Simulation summary

Crystal  Space group  Case  experimental value  Method  Remark  Result
Al2Se3S2  Cm, #8  -  -  HSE06  -  calculated lowest direct bandgap 2.978 eV; GH 20.40 GPa; modulus of elasticity (Hill average) 43.41 GPa; ν (Hill average) 0.064; aggregate compressional wave velocity VP 3.537 km/s; polycrystalline shear wave velocity 2.414 km/s
Sr3Zr2O7  I4/mmm, #139  -  -  HSE06  -  calculated lowest direct bandgap 5.072 eV
Cs2NaNF6  Fm-3m  -  -  CAM-B3LYP  -  calculated lowest direct bandgap 7.243 eV
C14H12N2O4  P-1, #2  at 6 GPa  -  HSE06+D3(BJ)  -  calculated lowest direct bandgap 3.370 eV; mh* (harmonic average over directions) 1.841 m₀
sellaite (magnesium fluoride)  -  (001) in-plane biaxial strain of -3%  unstrained MgF2 (P42/mnm): band gap = 12.4 eV (reflectance)  PBEsol  -  calculated lowest direct bandgap 7.113 eV
LiTaS3  Pnma, #62  (010) in-plane biaxial strain of +3%  -  OFR2  -  calculated lowest direct bandgap 1.061 eV
GeBi4S7  Cm, #8  -  -  rVV10  -  calculated lowest direct bandgap 0.807 eV
LiHfIrSi  F-43m, #216  -  -  r2SCANh  -  calculated lowest direct bandgap 3.166 eV
BaPbGa4O8  Pm, #6  cell parameters taken from BaPbAl4O8  -  HSE06  -  calculated lowest direct bandgap 4.944 eV
Ca2SiS4  P21/m  on the lattice of Sr2SiS4  -  r2SCAN  -  calculated lowest direct bandgap 3.294 eV
R-niobium pentoxide  -  (100) in-plane biaxial strain of -1.5%  unstrained Nb2O5 (orthorhombic, Pbam): band gap = 3.5 eV  LDA  -  calculated lowest direct bandgap 2.738 eV
paraelectric lithium tantalate  -  [0001]–[1-100] shear strain: +4.5%  unstrained LiTaO3 (R3c): smallest direct gap = 4.9 eV (298 K)  HSE06  -  calculated lowest direct bandgap 4.806 eV; strain energy per atom 8.447 meV atom⁻¹; shear stress σs 5.655 GPa
C10H10Cl2HgN6O2  P-1, #2  at 1.5 GPa  -  DD-RSH-CAM  -  calculated lowest direct bandgap 5.337 eV
TeSe3O  P1  -1.5% biaxial strain in the (001) plane  -  HSE06  -  calculated lowest direct bandgap 1.937 eV
Cs2Cu2HfSe4  C222, #21  -  -  PBEsol  -  calculated lowest direct bandgap 1.903 eV
Hf4PdPtNi2Si4  Pm, #6  -  -  PBEsol  -  calculated lowest direct bandgap 0.727 eV
C14H4S12  P-1, #2  (001) in-plane biaxial strain of -2%  -  DD-r2SCANH  -  calculated lowest direct bandgap 2.643 eV
RuN3O3Br  P63mc  -  -  HSE06+D3  -  calculated lowest direct bandgap 2.184 eV
sulfur dioxide  Aea2, #41  uniaxially strained by +0.8% along [100]  -  HSE06+D3  -  calculated lowest direct bandgap 5.183 eV; median energy of optical transitions 11.69 eV
brookite titanium dioxide  -  uniaxial [100] strain of +1.5%, laterally clamped  unstrained TiO2 (brookite, Pbca): band gap = 3.2 eV (direct)  mBJ  -  calculated lowest direct bandgap 3.189 eV
Ba3Mo2O9  R-3m, #166  -  -  r2SCAN  -  calculated lowest direct bandgap 2.414 eV
Pb2BO3Br  P321, #150  -  band gap = 3.33 eV (UV absorption edge)  DD-r2SCANH  -  calculated lowest direct bandgap 5.205 eV
Nb2Co2SiGe  P-4m2, #115  uniaxial [001] strain of +2.4%, laterally clamped  -  MS-PBEl  -  calculated lowest direct bandgap 1.372 eV
Ge7Se6Te  C2/m  -  -  LAK  -  calculated lowest direct bandgap 0.181 eV
germanium difluoride  P4/nmm, #129  -  -  HISS  -  calculated lowest direct bandgap 5.545 eV
CAuClSe  Cmcm  -1.5% biaxial strain in the (010) plane, other dimensions held  -  HSE06+D3  -  calculated lowest direct bandgap 3.016 eV; mh* (harmonic average over directions) 1.132 m₀
LiVSe2  R3m, #160  ε_biax = +1.5% in the (0001) plane, all other strains zero  -  HSE06  -  calculated lowest direct bandgap 0.737 eV; mh* (harmonic average over directions) 1.189 m₀; strain energy per atom 4.567 meV atom⁻¹; avg. in-plane stress (+ = tension) 2.865 GPa
In4Ga2AlAs7  C2, #5  (001) in-plane biaxial strain of +1.6%  -  HSE06  -  calculated lowest direct bandgap 0.687 eV; strain energy per atom 4.707 meV atom⁻¹; avg. in-plane stress (+ = tension) 1.657 GPa
Y4N2STe2  C2/m, #12  uniaxially strained by +1.6% along [001]  -  HSE06  -  calculated lowest direct bandgap 1.776 eV; strain energy per atom 0.852 meV atom⁻¹; applied uniaxial stress (σ > 0 for tension) 0.780 GPa
hexagonal GST-147  -  [11-20]–[1-100] shear strain: +4.5%  -  B1WC  doubtful  calculated lowest direct bandgap 0.587 eV
carbon dioxide  R-3c, #167  -  -  DD-RSH-CAM  -  calculated lowest direct bandgap 12.46 eV
SrPtS2O  Cmcm, #63  -  -  HSE06  -  calculated lowest direct bandgap 1.573 eV